Simulation summary

We ran PW91 on monoclinic ScNbVMo intermetallic (Pm, #6) (remark: doubtful: it includes the strain energy of another functional's geometry) and found that its energy of formation is 0.14 eV per atom.
We ran PET-OMat-S (machine-learned potential) on tetragonal Fe2Pt3Ni3 intermetallic (P4mm, #99) (-2% (001) biaxial strain) and found that its energy relative to the unstrained cell is 7.258 meV/atom and its mean in-plane stress, positive in tension is -4.456 GPa.
When tetragonal TiNbO4 (titanium niobium oxide) (I-4m2, #119) (pressurized to 2.5 GPa) is calculated with GGA-PBEsol, the change in volume is -1.814 %.
When monoclinic PtNi3Ge2Si2 (Pm, #6) is calculated with GGA-PBE, the density of states within about 0.4 eV of the Fermi level is 0.304 states/eV per atom.
We ran LDA on monoclinic ordered CuInS0.5Se1.5 (C2, #5) and found that its volume is 22.6 Å³ per atom.
When a sheet of C is calculated with r²SCAN (remark: without LO-TO splitting), the top optical phonon is 1596 cm⁻¹.
When rhombohedral PdCoOS (R3m, #160) is calculated with GGA-PBEsol (remark: doubtful), the density of states within about 0.2 eV of the Fermi level is 0.406 states/eV per atom.
We ran GGA-PBE on trigonal Ga2Al3BAs6 (P3m1, #156) and found that its energy of formation is -0.23 eV per atom.
When orthorhombic Ga3PAsSb (Imm2, #44) (under biaxial strain of +1% in the (001) plane, other dimensions fixed) is calculated with PBEsol+D3(BJ), the calculated band gap is 0.23 eV.
When rhombohedral Ag2VNbO6 (silver vanadium niobium oxide) (R3, #146) is calculated with r²SCAN, the calculated band gap is 1.92 eV.
When Cu3HgC (Pm-3m) is calculated with MACE-MPA-0 (machine-learned potential), the bulk modulus is 118 GPa.
When orthorhombic FeNiSSe (Pmm2, #25) (-2% (001) biaxial strain) is calculated with rev-vdW-DF2, the density of states within about 0.4 eV of the Fermi level is 0.752 states/eV per atom, the largest spin moment on one atom is 1.844 μB, the energy relative to the unstrained cell is 5.353 meV/atom and the mean in-plane stress, positive in tension is -2.300 GPa.
We ran HSE on a sheet of AlN (aluminum nitride) (+1.6% equibiaxial in-plane strain) and found that its ionization potential is 6.12 eV.
We ran GGA-PBEsol on monoclinic InScO3 (indium scandium oxide) (C2/m, #12) (pressurized to 5 GPa) and found that its static permittivity is 17.1.
When W6PtAl (Pm-3) is calculated with GGA-PBE, the volume is 15.8 Å³ per atom.
When tetragonal Sr2FeOsO6 (strontium iron osmium oxide) (P4/mmm, #123) is calculated with GGA-PBE, the net moment is 0.53 μB per atom.
Experimentally, unstrained PbSnO3 (Fd-3m) has a band gap of 2.8 eV (powder, UV-vis diffuse reflectance). We ran HSE on orthorhombic PbSnO3 (lead tin oxide) (Amm2, #38) (+1.5% (010) biaxial strain) and found that its calculated band gap is 2.12 eV.
When MnZnSe2 (R3m) is calculated with MACE-MPA-0 (machine-learned potential) (remark: not the ground state), the energy of formation is -0.57 eV per atom.
We ran rev-vdW-DF2 on Hg2WO4 (C2/c) and found that its hole mass (harmonic mean over directions) is 0.581 m_e.
We ran PBEsol+D3(BJ) on a sheet of SnS2 (+1.5% biaxial strain in its plane) and found that its calculated band gap is 1.49 eV.
When monoclinic YScSi2O7 (C2/c, #15) (C2 atomic arrangement with 33% mixed pairs) is calculated with GGA-PBEsol, the mean electron mass is 2.48 electron masses.
When trigonal CdHgZnSe3 (cadmium mercury zinc selenide) (P3m1, #156) is calculated with r²SCAN, the volume is 27.0 Å³ per atom.
When ZrTiSi2 (Pmn21) (-1.5% uniaxial strain along [100]) is calculated with LDA, the density of states within about 0.2 eV of the Fermi level is 0.318 states/eV per atom.
When tetragonal La4Ni3O10 (lanthanum nickel oxide) (I4/mmm, #139) (under biaxial strain of +1.6% in the (001) plane, other dimensions fixed) is calculated with GGA-PBEsol, the calculated band gap is 0.00 eV.